Simulation summary

[r2SCAN] cubic CsTlPbBr6 (cesium thallium lead bromide) [F-43m, #216]: computed band gap = 0.48 eV
[an optimally tuned hybrid with spin-orbit coupling] cubic KTl3Br4 (potassium thallium bromide) [Pm-3m, #221]: computed band gap = 3.32 eV
[r2SCAN] trigonal GeSi2As [P-3m1, #164]: computed band gap = 0.58 eV
[HSE06] Cs2TlScF6 [Fm-3m]: computed band gap = 6.22 eV
[PBE] orthorhombic W3B (tungsten boride) [Pnma, #62]: computed band gap = 0.00 eV
[DD-r2SCANH with spin-orbit coupling] rhombohedral RbTlO2 (rubidium thallium oxide) [R-3m, #166]: computed band gap = 2.77 eV
[HSEsol] orthorhombic RbTaSe3 (rubidium tantalum selenide) [Cmc21, #36]: computed band gap = 0.34 eV
[r2SCAN] rhombohedral CdSnS2 (cadmium tin sulfide) [R-3m, #166]: computed band gap = 0.48 eV
[GW (G0W0@r2SCAN)] monoclinic Cs2PdSe4 (cesium palladium selenide) [C2/m, #12], start: r²SCAN: computed band gap = 1.65 eV
[HSE06] orthorhombic NaBC2O6 [C2221, #20]: computed band gap = 7.74 eV
[PBE] orthorhombic Cr4GaB4 (chromium gallium boride) [Immm, #71]: computed band gap = 0.00 eV
[DD-r2SCANH with spin-orbit coupling] hexagonal Hg3AsS4Br [P63mc, #186]: computed band gap = 2.64 eV; vs experiment: band gap 2.43 eV (optical absorption)
[r2SCANh] wurtzite magnesium telluride [P63mc, #186]: computed band gap = 3.65 eV; vs experiment: band gap 3.49 eV (β, wurtzite, direct)
[HSE06] chalcopyrite copper gallium diselenide: computed band gap = 1.41 eV; vs experiment: band gap 1.7 eV (chalcopyrite, direct)
[DD-r2SCANH with spin-orbit coupling] trigonal TlGa(SeO4)2 [P321, #150]: computed band gap = 6.00 eV
[HSEsol] PbSb2O6 [P-31m]: computed band gap = 3.40 eV; vs experiment: optical gap 3.54 eV (taking the edge as indirect, at an unstated temperature, by diffuse reflectance, on a powder)
[r2SCAN+U] tetragonal TlMn2F6 (thallium manganese fluoride) [I-4m2, #119]: computed band gap = 0.00 eV
[DD-RSH-CAM with spin-orbit coupling] monoclinic KBiClF6 [Cm, #8]: computed band gap = 6.24 eV
[HSE06] CuHgSCl [P2/m]: computed band gap = 1.64 eV; vs experiment: CuHgSCl (orthorhombic): band gap 1.52 eV (298 K)
[r2SCAN+D3] triclinic H7P3O5Cl2 [P1, #1]: computed band gap = 5.02 eV
[PBE] Ba2CuGaS4 [Fddd]: computed band gap = 2.14 eV
[HSE06] tetragonal beryllium silicon nitride [P-4m2, #115]: computed band gap = 4.72 eV
[r2SCAN] triclinic Bi3O3(OH)F2 [P1, #1], ISPIN = 1: computed band gap = 2.81 eV
[r2SCANh] tetragonal Cu2B6S3 [I4122, #98]: computed band gap = 2.28 eV